Computed values

AlBiO3 (space group Pnma) / HSE06 / theoretical E_g (direct) 3.699 eV
(010) Al3HfNiRh2Zr2 surface (space group Amm2), slab thickness = 18.2 Å / WC / work function 3.45 eV
GaMg (space group P-6m2) / mBEEF / density of electronic states g(E) within roughly 0.4 eV on either side of the Fermi level 0.339 states/eV per atom
Lu2Si2O7 (lutetium pyrosilicate) (space group C2/m), Te dopant on a Si site (Te_Si), sublattice concentration 1/6 / r²SCAN / theoretical max. energy gap near E_F 4.084 eV / theoretical gap between the highest occupied and lowest unoccupied levels 4.084 eV; vs measured: undoped Lu2Si2O7 (C2/m): optical gap = 7.15 eV (10 K, exciton peak in synchrotron VUV luminescence excitation)
IrSi3Th (space group I4mm) / r²SCAN+D3(BJ)-ATM+SOC / average volume per atom 17.5 Å3/atom
Nb3S8W (space group Cm) / rVV10 / density of electronic states g(E) within roughly 0.4 eV on either side of the Fermi level 0.564 states/eV per atom
(010) FrI3Zn surface (space group Cmc21), slab thickness = 14.7 Å / mBEEF / ionization potential 6.40 eV
CHfRuW (space group P-6m2), neutral missing Ru atom (v_Ru) (next to 6 Hf and 6 Ru), 32-atom supercell / HSE06 / density of electronic states g(E) within roughly 0.4 eV on either side of the Fermi level 0.425 states/eV per atom
(001) Pt3Ti2 surface (space group Cmcm), slab thickness = 9.2 Å / vdW-DF-cx / work function 4.30 eV
YbPd2Si (space group Pnma), (010) surface, 6.9 Å film / HSE06 (remark: doubtful: it includes the strain energy of another functional's geometry) / specific surface energy 1.29 J/m2
Al2HfTi2 (space group P4/mbm) / MACE-MPA-0 (machine-learned potential) / compression modulus 141 GPa
(110) Fe4Mn3 surface (space group C2/m), slab thickness = 11.4 Å / MEAM (force field) / specific surface energy 2.05 J/m2
ordered Hf0.2Zr0.8N (space group I4/mmm), Ti dopant on a Zr site (Ti_Zr) (site 1 of 2), 12.5% Ti-doped / revTPSS / density of electronic states g(E) within roughly 0.4 eV on either side of the Fermi level 0.339 states/eV per atom
wolframite nickel tungstate, Ru dopant on a Ni site (Ru_Ni), sublattice concentration 1/4 / HSE06 (remark: not the ground state) / substitution energy 2.31 eV
(100) P4Pd2Sr surface (space group I4/mmm), slab thickness = 10.3 Å / PBEsol / density of electronic states g(E) within roughly 0.2 eV on either side of the Fermi level 0.198 states/eV per atom
CoGa5Ir6 (space group Immm), neutral missing Ga atom (v_Ga) (site 2 of 3), relative to the pure elements, supercell of 24 atoms / OFR2 (remark: doubtful: it includes the strain energy of another functional's geometry) / E_f 1.52 eV
Ge2NaPd3 (space group Imma), Pt dopant on a Pd site (Pt_Pd) (site 2 of 2), sublattice concentration 1/18 / r²SCAN / density of electronic states g(E) within roughly 0.4 eV on either side of the Fermi level 0.236 states/eV per atom
ordered Mg0.5Zn0.5O (space group P-421m), neutral Mg antisite on the Zn site (Mg_Zn) (site 1 of 2), 32-atom supercell / HSE06 / theoretical max. energy gap near E_F 3.698 eV / theoretical gap between the highest occupied and lowest unoccupied levels 3.698 eV; vs measured: Mg0.5Zn0.5O (alloy): band gap = 4.5 eV (film)
CaRu4Sn6 (space group I-42m), (001) surface, 14.7 Å film / PBEsol / work function 4.60 eV
SnZr3 (space group Pm-3m) / r²SCAN / length of lattice vector a 4.467 angstrom / ρ_calc 7.311 g cm⁻³ / avg. NN distance r_NN 3.158 angstrom / shortest nearest-neighbor distance 3.158 angstrom
BaGe2Sn2 (space group I4/mmm), Sr dopant on a Ba site (Sr_Ba), sublattice concentration 1/5 / r²SCAN+SOC / density of electronic states g(E) within roughly 0.4 eV on either side of the Fermi level 0.362 states/eV per atom
B4Co2Ta (space group Immm), neutral Co antisite on the Ta site (Co_Ta), 35-atom supercell / PBEsol / average nearest-neighbor outward relaxation at the defect site -0.030 angstrom / maximum host-atom displacement 0.037 angstrom
ordered WS1.5Te0.5 (space group Cm), ultrathin sheet, 1-layer-thick film / MACE-MPA-0+D3(BJ) (machine-learned potential) / formation enthalpy -0.58 eV/atom
AgCd (space group Pm-3m), (110) surface, 14.1 Å film / PET-MAD-S 1.6 (machine-learned potential) / specific surface energy 0.79 J/m2
KNbO4Rb2 (space group I-42m) / HSE06 / theoretical max. energy gap near E_F 4.696 eV / theoretical gap between the highest occupied and lowest unoccupied levels 4.696 eV
ZnC4H2O4 (space group C2/c), P dopant on a C site (P_C) (next to 1 H), sublattice concentration 1/16 / PBEsol / length of lattice vector a 7.090 angstrom / b-axis length 6.629 angstrom / lattice constant c 13.57 angstrom / mean nearest-neighbor distance d_NN of the dopant site 1.423 angstrom / volumetric strain based on volume per atom 1.474 %
MgRh6Si4 (space group P-6m2), neutral Rh vacancy (4-fold site), 33-atom cell, from the pure elements / r²SCAN / E_f 1.84 eV
orthorhombic cadmium stannate, neutral missing O atom (v_O) (5-fold site), relative to the pure elements, supercell of 28 atoms / SevenNet-0 (machine-learned potential) / E_f 3.47 eV
Pt4Sr3Zn4 (space group I-43m), Ba dopant on a Sr site (Ba_Sr), 16.7% Ba-doped / PBEsol / density of electronic states g(E) within roughly 0.4 eV on either side of the Fermi level 0.361 states/eV per atom
Ag3AuPt2 (space group P-3m1) / r²SCAN+D3(BJ) / density of electronic states g(E) within roughly 0.4 eV on either side of the Fermi level 0.341 states/eV per atom
Sr2SnO4 (strontium orthostannate) (space group P42/ncm), Mn dopant on a Sn site (Mn_Sn), sublattice concentration 1/4 / SCAN+rVV10 / net spin magnetic moment per cell 3 μB / maximum atom-resolved spin moment 2.712 μB
wurtzite MgSe (space group P63mc) / HSE06 / length of lattice vector a 4.222 angstrom / lattice constant c 6.804 angstrom / ρ_calc 3.265 g cm⁻³ / avg. NN distance r_NN 2.573 angstrom / average distance from Mg to its 4 nearest neighbors 2.574 angstrom; vs measured: a = 4.145, c = 6.723 Å (hexagonal); MgSe (rock salt, Fm-3m): density = 4.21 g/cm³